Simulation summary

Cs2GeCl6 (Fm-3m), -1.5% biaxial strain in the (001) plane by PBE (remark: without LO-TO splitting) -> highest optical phonon frequency at Γ 287 cm⁻¹
AlBN2 (Cm), +1.6% biaxial strain in the (100) plane, other dimensions held by PBEsol (remark: without LO-TO splitting) -> highest optical phonon frequency at Γ 1084 cm⁻¹
c-ZrO2 by MACE-MPA-0 (machine-learned potential) (remark: without LO-TO splitting) -> highest optical phonon frequency at Γ 537 cm⁻¹ [experiment: ZrO2 (monoclinic, P21/c): highest zone-centre phonon = 753 cm⁻¹ (powder, Raman spectroscopy)]
Ca2PbH6 (P-3m1, #164) by SevenNet-0 (machine-learned potential) (remark: without LO-TO splitting) -> highest optical phonon frequency at Γ 979 cm⁻¹
Sc2PtPd (Fm-3m, #225) by PBE (remark: without LO-TO splitting) -> highest optical phonon frequency at Γ 241 cm⁻¹
Cs2LiLaF6 (Fm-3m, #225) by PBEsol (remark: without LO-TO splitting) -> highest optical phonon frequency at Γ 440 cm⁻¹
fluorite CaF2, (001)-plane biaxial strain: +2.4% by PBEsol (remark: without LO-TO splitting) -> highest optical phonon frequency at Γ 325 cm⁻¹ [experiment: unstrained CaF2 (fluorite, Fm-3m): highest zone-centre phonon = 323 cm⁻¹ (single crystal, 300 K, Raman spectroscopy)]
wurtzite SiGe (P6_3mc, #186) by MACE-MPA-0 (machine-learned potential) (remark: without LO-TO splitting) -> highest optical phonon frequency at Γ 319 cm⁻¹ [experiment: Si0.5Ge0.5 (diamond-type random alloy, Fd-3m): highest zone-centre phonon = 490 cm⁻¹ (film, 300 K, Raman scattering)]
LaFeAl2O6 (P4/mmm, #123) by SevenNet-0 (machine-learned potential) (remark: not the ground state; without LO-TO splitting) -> highest optical phonon frequency at Γ 935 cm⁻¹
Ti2MoCN2 (P3m1, #156) by PET-OMAD-S (machine-learned potential) (remark: without LO-TO splitting) -> highest optical phonon frequency at Γ 675 cm⁻¹
In2B2AlP5 (R3m, #160) by PET-OMat-S (machine-learned potential) (remark: without LO-TO splitting) -> highest optical phonon frequency at Γ 714 cm⁻¹
Cs2Mg3N2Se (P6/mmm, #191) by MACE-MPA-0 (machine-learned potential) (remark: without LO-TO splitting) -> highest optical phonon frequency at Γ 832 cm⁻¹
LaIrP (I4_1md, #109), (110)-plane biaxial strain: -1.5% by PBEsol (remark: without LO-TO splitting) -> highest optical phonon frequency at Γ 359 cm⁻¹
GaYN2 (P3m1, #156) by MACE-MPA-0 (machine-learned potential) (remark: without LO-TO splitting) -> highest optical phonon frequency at Γ 520 cm⁻¹
AuCoSe2 (Amm2, #38) by SevenNet-0 (machine-learned potential) (remark: doubtful: it relaxed to a cell whose proportions differ from the given one's by over 8%; without LO-TO splitting) -> highest optical phonon frequency at Γ 297 cm⁻¹
SnGeSiO6 (P2, #3) by rigid-ion Morse (force field) (remark: without LO-TO splitting) -> highest optical phonon frequency at Γ 1050 cm⁻¹
wurtzite AlN by SevenNet-0 (machine-learned potential) (remark: without LO-TO splitting) -> highest optical phonon frequency at Γ 671 cm⁻¹ [experiment: AlN (F-43m): highest zone-centre phonon = 646 cm⁻¹ (film, infrared spectroscopic ellipsometry)]
VMoN2 (P-3m1, #164), (0001)-plane biaxial strain: -1.5% by PBEsol (remark: without LO-TO splitting) -> highest optical phonon frequency at Γ 665 cm⁻¹
PbSnO3 (P4mm, #99) by LDA (remark: doubtful; without LO-TO splitting) -> highest optical phonon frequency at Γ 673 cm⁻¹
Ga4TeSeS2 (P3m1), -1% biaxial strain in the (0001) plane by PET-MAD-S 1.6+D3(BJ) (machine-learned potential) (remark: without LO-TO splitting) -> highest optical phonon frequency at Γ 342 cm⁻¹
ZrNbO4 (P21/m) by SevenNet-l3i5 (machine-learned potential) (remark: without LO-TO splitting) -> highest optical phonon frequency at Γ 617 cm⁻¹
AlB2-type HfB2 (P6/mmm) by PET-OMAD-S (machine-learned potential) (remark: without LO-TO splitting) -> highest optical phonon frequency at Γ 762 cm⁻¹
Pb2SSe (Amm2, #38) by rev-vdW-DF2 (remark: without LO-TO splitting) -> highest optical phonon frequency at Γ 199 cm⁻¹
2H-CuGaO2 (P63/mmc) by r2SCAN+D3(BJ) (remark: without LO-TO splitting) -> highest optical phonon frequency at Γ 777 cm⁻¹ [experiment: CuGaO2 (rhombohedral delafossite, R-3m): highest zone-centre phonon = 729 cm⁻¹ (Raman spectroscopy)]